crystal & symmetry & theory & result & expt. \\
\hline
half-Heusler YNiSb & - & revPBE+D3 & volume 20.4 Å³/atom & volume = 20.96 Å³/atom (diffraction) \\
CaO & - & HSE06 & theoretical least direct gap 5.73 eV & smallest direct gap = 7.08 eV (assigned to Γ though others put the least direct gap at X, at an unstated temperature) \\
cubic Y2O3 & Ia-3 & revPBE+D3 & longitudinal speed of sound 6.65 km/s; transverse speed of sound 3.49 km/s; Debye temperature 472 K & longitudinal speed of sound = 6.66 km/s (cubic, polycrystal, 298 K, resonance), transverse speed of sound = 3.67 km/s (polycrystal, 99.99% dense, ultrasonic pulse-echo), Debye temperature = 465 K (cubic, single crystal) \\
Mg$_{10}$Si$_3$O$_{14}$(OH)$_4$ & Pnn2, orthorhombic & vdW-DF3-opt2 & elastic constant C33 273 GPa; elastic constant C44 87.2 GPa; elastic constant C66 86.6 GPa & - \\
BaCuSeF & P4/nmm, tetragonal & HSE06 & lattice constant a 4.235 Å; lattice constant c 9.217 Å & a = 4.239, c = 9.122 Å \\
CaGeO$_3$ perovskite & Pnma, orthorhombic & AM05 & isotropic shear modulus 106 GPa; isotropic Young's modulus 266 GPa; isotropic Poisson's ratio 0.254; elastic constant C11 306 GPa; elastic constant C12 114 GPa; elastic constant C13 106 GPa & shear modulus = 109 GPa (perovskite, isotropic aggregate value) \\
CdTe & - & PBEsol & bulk modulus 41 GPa & bulk modulus = 42 GPa (cubic ZnS type, mean cation polyhedral modulus, equals crystal's by symmetry) \\
OsSb2 & Pnnm & r2SCAN-L & theoretical least direct gap 0.82 eV & - \\
antifluorite Li2Se & Fm-3m & revPBE & volume 18.7 Å³/atom & volume = 18.05 Å³/atom (diffraction) \\
hexagonal La2O3 & P-3m1 & MS2, Reuss's bound, as under hydrostatic pressure & bulk modulus 116 GPa & bulk modulus = 113 GPa (powder, high-pressure equation of state) \\
KB$_3$O$_5$ & P2$_1$/c, monoclinic & HSE06+D3 & lattice constant a 9.224 Å; lattice constant b 6.621 Å; lattice constant c 20.961 Å; cell angle β 94.62 degrees & - \\
SrAl2O4 & P21 & PBE+D3 & formation energy -3.09 eV/atom & formation enthalpy = -2325 kJ/mol (298 K, Barin's thermochemical tables) \\